Simulation summary

r2SCAN+SOC gives Cd2LuPt [Cmcm] a density of states within about 0.2 eV of the Fermi level of 0.413 states/eV per atom.

PET-OMat-S (machine-learned potential) gives the Mo-Mg compound MoMg6 [Fm-3m, cubic] a volume of 22.0 Å³/atom.

sX-LDA predicts that CdAs2 [I4122] (+2% biaxial strain in the (110) plane) has a calculated band gap of 0.47 eV. Experimentally, unstrained CdAs2 (I4122) has a band gap of 1.0 eV (298 K).

DFT (LDA) predicts that the Ta-Ir compound Ta2Ir [I4/mmm, tetragonal] (under uniaxial strain of -1% in the [001] direction) has a calculated band gap of 0.00 eV.

DFT-HSE06 gives scheelite-type gadolinium arsenate (fixed GdTaO4 cell) a mean electron effective mass of 0.42 m_e.

DFT-PBEsol predicts that the Sc-Fe-Pd compound Sc4Fe3Pd [Cmmm, orthorhombic] (remark: doubtful: it relaxed to a cell whose proportions differ from the given one's by over 8%) has a density of states within about 0.2 eV of the Fermi level of 1.011 states/eV per atom and a spin polarisation near the Fermi level of -61.82 %.

DFT-HSE06 gives Li2O3SeTa2 [P3m1, trigonal] a formation energy of -1.93 eV/atom.

DFT-PBEsol predicts that Bi2Se3 (bismuth selenide) [P-421c, tetragonal] has an onset of strong absorption (10 per μm) of 1.340 eV, a reflectance at 589 nm of 50.57 %, a refractive index at 589 nm of 4.287, an extinction coefficient at 589 nm of 2.596, a refractive index at 193 nm of 1.023 and an extinction coefficient at 193 nm of 1.600.

rev-vdW-DF2 gives Bi2Cd3Cl8S2 [C2/m, monoclinic] a formation energy of -1.01 eV/atom.

r2SCAN+D3(BJ) predicts that BGa4P5 [R3m, rhombohedral] (at a pressure of 3 GPa) has a calculated band gap of 1.02 eV.

DFT-PBEsol predicts that Si5C2Sn3 [Cm] (at 5 GPa) has a density of states within about 0.2 eV of the Fermi level of 0.190 states/eV per atom.

SevenNet-l3i5 (machine-learned potential) gives Cu6SbSn [P-6m2] a formation energy of 0.04 eV/atom.

PET-OMat-S (machine-learned potential) predicts that the Ni-Co compound Ni3Co2 [Cmmm, orthorhombic] (remark: without LO-TO splitting) has a highest zone-center phonon frequency of 313 cm-1.

DFT-r2SCAN gives the Cd-Ag compound CdAg3 [C2/m, monoclinic] a density of 10.05 g/cm³, a mean distance to the nearest neighbour of 2.915 Å, a lattice constant a of 9.746 Å, a lattice constant b of 2.991 Å, a lattice constant c of 5.039 Å and a β of the conventional cell of 101.2 °.

DFT-PBEsol predicts that hexagonal close-packed lithium has a volume of 20.1 Å³/atom. In experiments on it, the volume is 21.34 Å³/atom (78 K, diffraction).

GLLB-SC gives HfZr2Se6 [P-31c] a mean electron effective mass of 0.53 m_e.